Computed values

| Crystal | Space group | Case | Functional | Remark | Result | expt. |
|---|---|---|---|---|---|---|
| PtHfZr | P4/nmm | - | AM05 | - | calculated E$_{gap}$ 0.00 eV | - |
| ordered PbSe$_{0.8}$Te$_{0.2}$ | C2/m | uniaxial strain ε = +1.5% along [001] | r2SCAN meta-GGA | - | strain energy E$_s$ 0.987 meV/atom; applied uniaxial stress (σ > 0 for tension) 0.700 GPa | - |
| MnPb$_2$O$_2$Cl$_2$ | I4/mmm | - | sX-LDA | - | total magnetic moment per atom 0.71 μB/atom | - |
| PdMoHf$_2$ | P4/mmm | - | HSE06 hybrid DFT | - | incompressibility 158 GPa | - |
| RaGa2Br6 | R3 | - | HSE06+D3(BJ) | without LO-TO splitting | top zone-centre optical mode 309 cm^-1 | - |
| CoNiCu$_2$ | P4/mmm | - | EAM (force field) | doubtful: the cell and its end members may not have kept one structure | energy of mixing ΔE$_{mix}$ (reference states: Ni$_3$Co and Cu$_3$Co, both in space group Pm-3m) 12.06 meV/atom | - |
| B1 MgO | - | sheared by +1.5% between the [001] and [110] axes | r2SCAN meta-GGA | without LO-TO splitting | top zone-centre optical mode 399 cm^-1 | unstrained MgO (rocksalt, Fm-3m): highest zone-centre phonon 396.5 cm⁻¹ (single crystal, 295 K, infrared reflectance) |
| CuAgLi | Imm2 | - | SevenNet-l3i5 (machine-learned potential) | - | volume 14.7 Å^3/atom | - |
| Zn$_2$CdMgSe$_4$ | Pmm2 | - | r2SCAN meta-GGA | - | wavenumber of the lowest-lying optical phonon at the Brillouin zone centre (negative if imaginary) 42.51 cm^-1; lattice thermal conductivity (κ$_{xx}$ + κ$_{yy}$ + κ$_{zz}$)/3 at room temperature 7.135 W/mK; average κ$_L$ at room temperature (isotopically pure) 7.399 W/mK | - |
| SnAgLaSr | F-43m | - | r2SCAN meta-GGA | - | electronic DOS in a window of about ±0.2 eV centered on the Fermi energy 0.445 states/eV per atom; mean Fermi velocity ⟨v$_F$⟩ 3.510 10⁵ m/s | - |
| LaInRb$_2$S$_4$ | P2/m | - | SCAN | - | electron effective mass 0.27 m0 | - |
| Zn$_2$Hg$_2$CdSe$_5$ | R3m | +2.4% equibiaxial strain in (0001) | PET-OMAD-S (machine-learned potential) | - | volume 26.8 Å^3/atom | - |
| dhcp Au | - | - | PET-MAD-S 1.6 (machine-learned potential) | - | wavenumber of the lowest-lying optical phonon at the Brillouin zone centre (negative if imaginary) 30.42 cm^-1 | - |
| ordered AlP$_{0.6}$As$_{0.4}$ | Cm | - | r2SCAN meta-GGA | - | formation energy from the elements -0.70 eV per atom | - |
| AlZn$_3$ScO$_6$ | R3m | - | GW (G0W0 from PBEsol) | - | calculated E$_{gap}$ 3.92 eV | - |
| In$_3$BAsSb$_3$ | R3m | - | r2SCAN meta-GGA | - | volume 29.2 Å^3/atom | - |